First-principles data

We ran HSE06 on hexagonal RbScO₂ (space group No. 194) (remark: without LO-TO splitting) and found that its highest phonon wavenumber at q = 0 (without LO–TO splitting) is 611 cm-1.
We ran r2SCAN+rVV10 on NaLiS (space group P63/mmc) (remark: without LO-TO splitting) and found that its highest phonon wavenumber at q = 0 (without LO–TO splitting) is 451 cm-1.
When monoclinic CaNbO₃(OH) (space group No. 4) is calculated with r²SCAN (remark: without LO-TO splitting), the highest phonon wavenumber at q = 0 (without LO–TO splitting) is 3144 cm-1.
When triclinic Cs₂Li₂TiO₄ (space group No. 2) is calculated with HSE06 (remark: without LO-TO splitting), the highest phonon wavenumber at q = 0 (without LO–TO splitting) is 787 cm-1.
We ran r²SCAN on triclinic Pr₃AgO₆ (space group No. 2) (remark: without LO-TO splitting) and found that its highest phonon wavenumber at q = 0 (without LO–TO splitting) is 603 cm-1.
We ran HSE06+D3 on wurtzite GaAs (space group P63mc) (remark: without LO-TO splitting) and found that its highest phonon wavenumber at q = 0 (without LO–TO splitting) is 281 cm-1. When GaAs (P63mc) is measured, the highest zone-centre phonon is 267 cm⁻¹ (nanostructure, Raman scattering at room temperature).
We ran r²SCAN on monoclinic KNa₂B₃O₆ (space group No. 14) (remark: without LO-TO splitting) and found that its highest phonon wavenumber at q = 0 (without LO–TO splitting) is 1565 cm-1.
When tetragonal K₃Mg₂Cl₇ (space group No. 139) is calculated with r2SCAN+rVV10 (remark: without LO-TO splitting), the highest phonon wavenumber at q = 0 (without LO–TO splitting) is 315 cm-1.
When ZnTi(BO3)2 (space group R-3) is calculated with r2SCAN+rVV10 (remark: without LO-TO splitting), the highest phonon wavenumber at q = 0 (without LO–TO splitting) is 1221 cm-1.
We ran r2SCAN+D4 on Cd(SCN)2 (space group C2/m) (remark: without LO-TO splitting) and found that its highest phonon wavenumber at q = 0 (without LO–TO splitting) is 2185 cm-1.
When huntite-type yttrium gallium borate is calculated with r²SCAN (remark: without LO-TO splitting), the highest phonon wavenumber at q = 0 (without LO–TO splitting) is 1328 cm-1. In experiments on it, the highest zone-centre phonon is 1330 cm⁻¹ (powder, IR absorption in KBr).
When RaHfS3 (space group Pnma) is calculated with r2SCAN+rVV10 (remark: without LO-TO splitting), the highest phonon wavenumber at q = 0 (without LO–TO splitting) is 361 cm-1.